DFT results

MACE-MPA-0 (machine-learned potential) predicts that CaZnO2 (Cmcm) has a mean atomic volume of 12.9 Å^3/atom.
Experiment gives BaGe2 (I41/amd) a volume of 27.76 Å³/atom (diffraction). HISS gives BaGe2 (P-3m1, No. 164) a mean atomic volume of 27.5 Å^3/atom.
PET-OMat-S (machine-learned potential) gives SrAl2S4 (I422, No. 97) a mean atomic volume of 24.0 Å^3/atom.
BEEF-vdW gives RbK2P (Fm-3m, No. 225) (remark: doubtful) a harmonic mean of the directional hole effective masses of 1.332 m_e.
DFT-HSE06 predicts that MoAu3 (P6_3/mmc, No. 194) (same cell size and shape as MoIr3) has a calculated VBM–CBM gap of 0.00 eV.
PET-OMat-S (machine-learned potential) predicts that RuB (P63/mmc) has a ΔE relative to P-6m2 of 89.79 meV per atom.
rev-vdW-DF2 predicts that SrRuCdH6 (Cm, No. 8) (remark: doubtful) has an effective mass of electrons of 0.82 m_e.
PBEsol+DMFT predicts that Nb3Mo2Ru (P4/mmm, No. 123) has a calculated VBM–CBM gap of 0.00 eV.
HSE06+D3(BJ) gives HfSnS2Te2 (P3m1, No. 156) an electronic density of states near the Fermi level (within about 0.2 eV) of 0.099 states/eV per atom, a Hill-averaged shear modulus GH of 22.32 GPa, an aggregate Young's modulus Y (VRH) of 56.49 GPa, an elastic constant C11 of 99.34 GPa, an elastic constant C12 of 35.62 GPa and an elastic constant C13 of 21.26 GPa.
PBEsol+U gives MgZnSe2 (R3m, No. 160) ((0001)-plane biaxial strain: -2.4%) an energy relative to the unstrained structure of 9.377 meV per atom and a mean in-plane stress σ∥ (positive = tensile) of -2.622 GPa.
MS2 gives TiCuZn (P63/mmc) a calculated VBM–CBM gap of 0.00 eV.
In the lab, NbNO (P21/c) shows an optical gap of 2.1 eV (at an unstated temperature, on a film). rev-vdW-DF2 gives NbNO (I4_1md, No. 109) a calculated minimum direct energy gap of 1.335 eV.